Calculated properties

F4 Mo1 Rb1 in Cmc2₁ was studied in r²SCAN, where its magnetic moment equals 0.00 Bohr magnetons per atom.

Within r2SCAN+U, Co1 Ni1 O4 in P2/m is found to have a magnetic moment of 0.00 Bohr magnetons per atom.

Ga2 Mn2 S5 in P3̄m1 was studied in r²SCAN, where its magnetic moment equals 0.00 Bohr magnetons per atom.

Within r²SCAN, Ba3 O9 Ra1 Ta2 in P6̄ is found to have a magnetic moment of 0.00 Bohr magnetons per atom.

Ba1 H3 Na1 Pd1 in P6₃/mmc was studied in r²SCAN, where its magnetic moment equals 0.00 Bohr magnetons per atom.

Ga4 Mn6 Pt9 in C2/m was studied in r²SCAN, where its magnetic moment equals 0.00 Bohr magnetons per atom.

Within r2SCAN+U, Ce1 F6 Mg1 in P2₁/c is found to have a magnetic moment of 0.00 Bohr magnetons per atom.

Within r2SCAN+rVV10, Ba3CeS7 in Imm2 is found to have a magnetic moment of 0.00 Bohr magnetons per atom.

Within r²SCAN, Ag2 Cl1 Cs2 Te2 in I4/mmm is found to have a magnetic moment of 0.00 Bohr magnetons per atom.

Ca1 O3 Pt1 in R3̄ was studied in r2SCAN+rVV10, where its magnetic moment equals 0.00 Bohr magnetons per atom.

iron(III) selenide in Imm2 was studied in r²SCAN, where its magnetic moment equals 0.00 Bohr magnetons per atom.

Within HSEsol, NbS4 in C2/m is found to have a magnetic moment of 0.00 Bohr magnetons per atom.

Within HSEsol, Au1 Cs1 S1 in Pnma is found to have a magnetic moment of 0.00 Bohr magnetons per atom.

Within r2SCAN+U, Al1 O5 V2 in Fdd2 is found to have a magnetic moment of 0.00 Bohr magnetons per atom.

Within r2SCAN+rVV10, RbSc2F7 in I4/mmm is found to have a magnetic moment of 0.00 Bohr magnetons per atom.

Ag1 Cr1 Li1 O4 in I4̄ was studied in GGA-PBE, where its magnetic moment equals 0.00 Bohr magnetons per atom.

Cu1 Rh2 U3 Zn3 in P6̄2m was studied in r²SCAN (remark: the magnetic order is undecided), where its magnetic moment equals 0.84 Bohr magnetons per atom.

Within r2SCAN+rVV10, monoclinic yttrium oxyhydroxide is found to have a magnetic moment of 0.00 Bohr magnetons per atom.

B1 Ir3 Pa1 in Pm3̄m was studied in r²SCAN, where its magnetic moment equals 0.00 Bohr magnetons per atom.

Within r²SCAN, Ag1 Au1 F5 in Imma is found to have a magnetic moment of 0.00 Bohr magnetons per atom.

Within r2SCAN+rVV10, Rb2CuFeCl6 in P-3m1 (remark: the magnetic order is undecided) is found to have a magnetic moment of 0.00 Bohr magnetons per atom.

Within r²SCAN, B2 Fe4 Mn1 Si1 in I4/mcm is found to have a magnetic moment of 1.38 Bohr magnetons per atom. Experiment gives B2 Fe4 Mn1 Si1 (alloy, tetragonal Cr5B3 type, I4/mcm) a saturation moment per atom of 1.065 μB (5 K, SQUID magnetometry).

Ag2 Br6 Pd1 in P3̄1m was studied in HSEsol, where its magnetic moment equals 0.00 Bohr magnetons per atom.

CrF3 in Cmcm was studied in r2SCAN+U, where its magnetic moment equals 0.00 Bohr magnetons per atom.